ScGa₂ (space group Imma), He interstitial by r2SCAN -> He-induced change in net cell magnetic moment (one atom added) 0.00 μ_B
LiCaSnN (space group I4mm) by r²SCAN+rVV10 -> average volume per atom 17 Å^3/atom
Ru₃PdAl₄ (space group Pmmm) by r2SCAN -> B0 209 GPa
(401̄)-oriented Cu₅Au₇ surface (space group C2/m) by r2SCAN -> work function 4.8 eV
Al₄Bi₃As (space group I4̄2m) by r²SCAN+rVV10 -> modulus of rigidity 30 GPa, Young modulus 75 GPa
Sr₂PtAs₂ (space group Cmc2₁) by r2SCAN -> total magnetic moment per atom 0.0 μ_B/atom
Cu₂MgSiTe₄ (space group I4̄2m) by PBEsol -> B0 54 GPa
Ag₁₆In₁₅AsSe₁₆S₁₆ (space group C2) by HSEsol -> density ρ 5.42 g/cm³, signed distance to the hull of all other phases (positive above) 20 meV atom⁻¹
(010)-oriented CaZnSe₂ surface (space group Pmn2₁) by r²SCAN+rVV10 (remark: about 2.3 eV more on a face of like energy) -> depth of the conduction band minimum below the vacuum level in semilocal DFT 1.83 eV, ionization energy (IE) calculated with a semilocal XC functional 3.84 eV
Rh2InTe (space group P21/c), (11-1) surface by r2SCAN -> surface formation energy 1.0 J m-2
(110)-oriented ZB indium phosphide surface by r²SCAN+rVV10 -> valence band maximum below the vacuum level 5.4 eV; vs expt.: ionisation energy 5.69 eV ((110) face, photothreshold)
BaTbAgS₃ (space group C2/m) by r2SCAN -> average volume per atom 25 Å^3/atom
manganese nickel nitride antiperovskite by r2SCAN -> average volume per atom 12 Å^3/atom; vs expt.: volume 11.74 Å³/atom (diffraction)
Er₂TeS₂ (space group Pnma) by r²SCAN+rVV10 -> density ρ 7.50 g/cm³, signed distance to the hull of all other phases (positive above) 63 meV atom⁻¹
Pd₅TlSi (space group P4/mmm) by r2SCAN -> B0 158 GPa
YSi₃ (space group I4/mmm) by PBEsol -> modulus of rigidity 58 GPa, Young modulus 145 GPa
(001)-oriented HfTaN surface (space group P4/nmm) by r2SCAN -> work function 3.0 eV
CaCu₃O₄ (space group Pm3̄n), ion: O, by: vacancy, directions: 1 by a search for hops corrected in HSE06 (with a learned potential, which alone relaxed some or all structures) (remark: here with no correction for the supercell's size) -> O vacancy migration barrier along the lowest-energy path (HSE06) 0.45 eV
V₂Os₃Al (space group P3̄m1), neutral Al vacancy, in the aluminum-rich limit by r2SCAN -> defect formation enthalpy ΔHf 2.5 eV
(101̄0)-oriented Na₃Ca₃AlSb₄ surface (space group P6₃mc) by r2SCAN (remark: on (10−10), C next to Ca and Na, H to Sb) -> final-state energy for CH₄ dissociation onto adjacent sites (r2SCAN) 1.24 eV
V6Fe7 (space group R-3m), (01-12) surface by r2SCAN -> work function 4.2 eV
AgHg2InSe4 (space group I-42m), (101) surface by r²SCAN+rVV10 (remark: perhaps lowered by a distortion) -> surface formation energy 0.3 J m-2
calcite-type indium borate by HSE06 (remark: without LO-TO splitting) -> top zone-centre optical mode 1259 1/cm
CoTiO₃ (cobalt titanate) (space group R3̄) by r²SCAN+U -> total magnetic moment per atom 0.0 μ_B/atom
MgTiRh (space group P4/nmm), neutral Mg vacancy by r2SCAN -> net moment change per monovacancy (ΔM_vac) 0.00 μ_B
2H delafossite copper aluminum oxide by HSE06 -> calculated bandgap energy 3.5 eV
NaOCN (sodium cyanate) (space group R3m) by r2SCAN -> enthalpy of formation -1.0 eV/atom; vs expt.: formation enthalpy -405 kJ/mol, or -1.05 eV/atom (298.15 K, critically evaluated thermochemical data)
(113)-oriented CrFe₄ surface (space group Fmmm) by r2SCAN -> surface formation energy 2.7 J m-2
orthorhombic strontium plumbate, start: r²SCAN by GW (G0W0 from r²SCAN) -> calculated bandgap energy 1.6 eV; vs expt.: band gap 1.76 eV (optical)
Y3ZnN (space group Pnma), (101) surface by the study of adsorption in HSE06+D4 (starting from r²SCAN's structures) -> adsorption energy ΔE_H calculated with HSE06+D4 -1.19 eV
Na₂MoO₄ (sodium molybdate) (space group Fd3̄m) by an optimally tuned hybrid with spin-orbit coupling -> calculated bandgap energy 7.2 eV; vs expt.: optical gap 4.57 eV (absorption edge from [F(R)hv]^2 plot, UV-Vis diffuse reflectance)
CaAl₂Sb₂O₇ (space group R32) by HSE06 -> average volume per atom 15 Å^3/atom